Calculated properties

According to r2SCAN+rVV10, pyrochlore Mn2Lu2O7 (remark: doubtful: it includes the strain energy of another functional's geometry) has a formation energy of -3.02 eV atom⁻¹.
At the LDA level, wurtzite GaAs in P63mc (+2.4% biaxial strain in the (0001) plane) shows a frequency of the lowest Γ-point optical mode (negative values denote imaginary frequencies) of 56.23 cm-1.
According to CHGNet 0.3.0+D3(BJ) (machine-learned potential), CdI2-type hafnium(IV) selenide has an elastic stiffness constant C44 of 7.03 GPa and a ν_H of 0.337.
According to GW (G₀W₀@PBE), antifluorite disodium telluride ([111] axis strained uniaxially by +0.8%) has a calculated band gap of 3.33 eV.
According to PBEsol, BeHg2Zn in P21 has a shortest center-to-vertex distance in the Be coordination polyhedron of 2.361 Å and a d_max from Be to its first coordination shell of 2.557 Å.
According to PET-OMat-S (machine-learned potential), NbTiC2 in P4/mmm, No. 123 has an elastic stiffness constant C44 of 146.9 GPa, a ν_H of 0.234, an isotropic aggregate V_P of 8.899 km s⁻¹, a transverse elastic wave velocity in the polycrystal of 5.243 km s⁻¹ and a θ_D from elastic constants of 781.2 K.
According to PBE, chalcopyrite silver gallium disulfide in I-42d, No. 122 (biaxial ε_∥ = +2%, (001) plane) has a perpendicular strain ε_⊥ along the (001) normal of -2.848 %.
At the vdW-DF2 level, PtSbTe3 in R-3m, No. 166 shows an atomic volume of 32.5 Å³/atom.
At the GW (G₀W₀@PBE) level, ordered Hf0.25Zr0.75O2 in Cmmm, No. 65 shows a calculated min. direct gap of 4.823 eV.
According to r²SCAN, HfWO5 in I4mm (at 8 GPa) has a length of lattice vector a of 5.270 Å, a c of 9.100 Å, a D_calc of 5.812 g/cm3, a nearest-neighbor distance averaged over all atoms of 1.839 Å, a shortest center-to-vertex distance in the O coordination polyhedron of 1.785 Å and a d_max from O to its first coordination shell of 1.976 Å.
At the PBE+D3 level, Al3PAs2 in P3m1, No. 156 (shear strain of +1.5% between the [11-20] and [0001] directions) shows a directional harmonic mean hole mass ⟨1/m_h*⟩⁻¹ of 0.275 m_e.
At the PBE level, NiCo4Zr5 in P4/mmm, No. 123 shows a net spin moment of 0.00 μB per atom.
At the HSE06 level, a sheet of SbScSe2Te (remark: doubtful) shows a conduction band minimum below the vacuum level of 3.90 eV.
At the vdW-DF-cx level, K2ClBr in R-3m (+3% uniaxial strain along [11-20]) shows an E_strain of 1.524 meV atom⁻¹ and an axial stress under uniaxial loading (tensile positive) of 0.486 GPa.
At the LDA level, GaCdS2Cl in P2/m, No. 10 (remark: without LO-TO splitting) shows a maximum zone-center phonon frequency (no LO-TO splitting) of 382 cm-1.
At the PET-OMat-S (machine-learned potential) level, LuAlO3 in R3m (-2% biaxial strain in the (0001) plane) shows an E_strain of 7.597 meV atom⁻¹ and an average in-plane stress (σ_xx + σ_yy)/2 (tensile > 0) of -5.534 GPa.
At the PBE level, Ga3CuCo in P3m1, No. 156 shows a ρ_0λ along c of 25.87 10⁻¹⁶ Ω m².
According to PBEsol, InGa4Al3Sb8 in R3m (at 2 GPa) has a length of lattice vector a of 4.324 Å, a c of 84.63 Å, a D_calc of 5.267 g/cm3, a nearest-neighbor distance averaged over all atoms of 2.633 Å, a shortest center-to-vertex distance in the Al coordination polyhedron of 2.639 Å and a d_max from Al to its first coordination shell of 2.644 Å.
According to PBEsol, SbVSe2Te2 in P2/m, No. 10 (biaxial ε_∥ = +2%, (100) plane) has an atomic volume of 26.0 Å³/atom.
According to vdW-DF-cx, ordered Na0.5Li0.5Ta0.5Nb0.5O3 in R3, No. 146 has a calculated min. direct gap of 3.196 eV.
According to revPBE, ordered Rb0.5Li0.5TaO3 in Amm2, No. 38 (biaxial ε_∥ = -1%, (001) plane) has an atomic volume of 13.1 Å³/atom.
At the SCAN level, Co3NiSi8 in Pm-3m shows a D(E) averaged from about 0.4 eV below to about 0.4 eV above E_F of 0.280 states/eV per atom.
At the WC level, CsCl-type ZnLa (remark: without LO-TO splitting) shows a maximum zone-center phonon frequency (no LO-TO splitting) of 121 cm-1.
At the PBEsol level, VKTl2F6 in Fm-3m, No. 225 shows a D(E) averaged from about 0.2 eV below to about 0.2 eV above E_F of 0.743 states/eV per atom, a spin polarisation in the vicinity of the Fermi level of 100 % and a highest spin magnetic moment among all atomic sites of 1.793 μB.
At the GFN1-xTB (tight binding) level, NbMoS2Se2 in P3m1, No. 156 shows an atomic volume of 17.6 Å³/atom.
At the SevenNet-0 (machine-learned potential) level, InNiCo2 in I4/mmm, No. 139 (remark: without LO-TO splitting) shows a maximum zone-center phonon frequency (no LO-TO splitting) of 220 cm-1.
According to r2SCAN+rVV10, Co2Mo in Fd-3m, No. 227 (biaxial ε_∥ = +2.4%, (001) plane) has a net spin moment of 1.31 μB per atom.
At the PET-MAD-S 1.6 (machine-learned potential) level, InB3N4 in Imm2, No. 44 (remark: doubtful: it includes the strain energy of another functional's geometry) shows a formation energy of -0.48 eV atom⁻¹.
According to PET-OMat-S (machine-learned potential), ordered In0.5Ga0.25Al0.25N in Pm, No. 6 has a formation energy of -0.38 eV atom⁻¹.
According to PBE, silver monochloride in F-43m, No. 216 (uniaxial ε_[110] = +3%, ε_⊥ = 0) has a calculated min. direct gap of 1.313 eV. As measured, unstrained AgCl (Fm-3m) has a smallest direct gap of 5.15 eV.
According to PBEsol, ordered Cd0.5Zn0.5Te in P3m1, No. 156 (pressurized to 3 GPa) has a length of lattice vector a of 4.328 Å, a c of 7.208 Å, a D_calc of 6.148 g/cm3, a nearest-neighbor distance averaged over all atoms of 2.630 Å, a shortest center-to-vertex distance in the Cd coordination polyhedron of 2.728 Å and a d_max from Cd to its first coordination shell of 2.743 Å.
According to PBEsol, trimagnesium diantimonide in P-3m1, No. 164 ([0001] axis strained uniaxially by +1.6%) has an atomic volume of 26.1 Å³/atom. In the lab, unstrained Mg3Sb2 (P-3m1) shows a volume of 26.18 Å³/atom (diffraction).